First-principles data

HSE gives B2O10Pb4S (P21/c) (on the r2SCAN structure) a computed band gap of 4.21 eV. In the lab, it shows a band gap of 4.03 eV (monoclinic).
optB88-vdW gives fluorite-type CoSi2 (Fm-3m) an a-axis lattice constant of 5.371 Å. Experiment gives CoSi2 (Fm-3m) a = 5.35 Å (C1).
GGA-PBEsol predicts that gold(I) iodide (P42/ncm) has a computed band gap of 1.20 eV.
optB88-vdW gives body-centered orthorhombic beryllium hydride an E_form of -0.16 eV/atom. In the lab, BeH2 (amorphous) shows a formation enthalpy of -19 kJ/mol.
revPBE+D3 gives YAG (Y3Al5O12) (Ia-3d) a longitudinal acoustic velocity (vL) of 8.35 km s⁻¹, a transverse sound velocity vt of 4.82 km s⁻¹ and a Debye characteristic temperature of 720 K. In the lab, it shows a longitudinal speed of sound of 8.6 km/s (Voigt-Reuss-Hill average of measured elastic constants), a transverse speed of sound of 4.95 km/s (Voigt-Reuss-Hill average of measured elastic constants) and a Debye temperature of 747 K (garnet, from elastic constants).
GGA-PBE predicts that filled skutterudite EuOs4Sb12 has an E_form of -0.13 eV/atom.
PBE0 predicts that Mn3O8Ta2 (I41/a) has a spin moment of manganese of 4.28 μ_B.
revPBE predicts that monoclinic Ga2S3 (Cc) has an a-axis lattice constant of 11.663 Å, a lattice constant b of 6.658 Å, a c lattice constant of 7.194 Å and a unit cell parameter beta of 121.12 °. In experiments on it, a = 11.117 Å (monoclinic ordered metal-deficient zinc blende, Cc setting, powder XRD, on the paper's own axes).